[r2SCAN meta-GGA] InGaO3 [R3c], +3% uniaxial strain along [0001]: volume = 11.2 Å³ per atom [experimental value: unstrained InGaO3 (P63/mmc): volume = 11.42 Å³/atom (diffraction)]
[PBE+D3(BJ)] ZrReS4 [P-6m2]: density = 5.830 g/cm³, mean distance to the nearest neighbour = 2.473 Å, lattice constant a = 3.373 Å, lattice constant c = 11.73 Å, mean distance from the Re site to its 6 nearest neighbours = 2.415 Å
[PET-OMAD-S+D3(BJ) (machine-learned potential)] CdSc2S4 [I-4]: energy of formation = -1.38 eV per atom
[r2SCAN meta-GGA] SrAlGa [P-6m2]: calculated band gap = 0.00 eV
[B3LYP] SnGeSSe [P3m1] (remark: doubtful: the step to a band edge, which was taken from another method's bands, may not hold here): calculated band gap = 0.32 eV
[PBE+D3] SnSiC2 [R3m] (remark: without LO-TO splitting): top optical phonon = 870 cm⁻¹
[PET-MAD-S 1.6 (machine-learned potential)] Re [P63/mmc], +3% uniaxial strain along [0001], other dimensions held: energy relative to the unstrained cell = 22.02 meV/atom, uniaxial stress, positive in tension = 15.90 GPa
[SevenNet-0 (machine-learned potential)] CoPd [R-3m], at 3 GPa: volume = 13.2 Å³ per atom
[DFT (PBE)] YSc2GaN4 [R3m]: volume = 11.8 Å³ per atom
[DFT (PBE)] NbW [Pm-3m]: volume = 16.9 Å³ per atom
[r2SCAN+D3(BJ)] Sn2GeSi [Pmm2]: energy of formation = 0.13 eV per atom
[AM05] Pb2ZrRuO6 [P4/mmm] (remark: doubtful): net moment = 0.08 μB per atom
[DFT (PBE)] WMoTe4, sheet: ionization potential = 4.77 eV
[SCAN] BaMgBiCl [P4/nmm]: density of states within about 0.2 eV of the Fermi level = 0.250 states/eV per atom
[DFT (PBEsol)] CaCH2O3Cl [C2/m], -0.5% biaxial strain in the (001) plane: volume = 11.5 Å³ per atom [experimental value: unstrained CaCH2O3Cl (C2/m): volume = 11.88 Å³/atom (diffraction)]
[PET-OMat-S (machine-learned potential)] TaMoS3Se [P3m1] (remark: doubtful: it includes the strain energy of another functional's geometry): energy of formation = -0.89 eV per atom
[r2SCAN meta-GGA] V2CN [P-3m1], spins ferromagnetic: net moment = 0.31 μB per atom
[MACE-MPA-0 (machine-learned potential)] HfW2NbC4 [Pmm2]: lowest optical phonon at the zone centre (negative if imaginary) = 109.4 cm⁻¹
[DFT-LDA] CoNi2Si6 [P-3m1], +1% biaxial strain in the (0001) plane, other dimensions held: density of states within about 0.2 eV of the Fermi level = 0.213 states/eV per atom
[MACE-MPA-0 (machine-learned potential)] V2MnCoBi2 [R3m]: lowest optical phonon at the zone centre (negative if imaginary) = 67.60 cm⁻¹
[DFT (PBEsol)] MnFePt6 [P4/mmm], -0.8% biaxial strain in the (100) plane: density of states within about 0.2 eV of the Fermi level = 0.840 states/eV per atom, spin polarisation near the Fermi level = -0.61 %, largest spin moment on one atom = 3.721 μB, energy relative to the unstrained cell = 2.123 meV/atom, mean in-plane stress, positive in tension = -2.845 GPa
[DFT (PBEsol)] roaldite (Fe4N): energy of formation = -0.06 eV per atom [experimental value: formation enthalpy = -2.5 kcal/mol (298 K)]
[PBE0@PBE] SnGeN2 [Ima2], +3% biaxial strain in the (010) plane, other dimensions held: calculated smallest direct gap = 2.972 eV
[r2SCAN meta-GGA] ScLuAl2O6 [P21/c]: density = 5.526 g/cm³, mean distance to the nearest neighbour = 1.843 Å, lattice constant a = 8.313 Å, lattice constant b = 5.164 Å, lattice constant c = 5.185 Å, β of the conventional cell = 92.97 °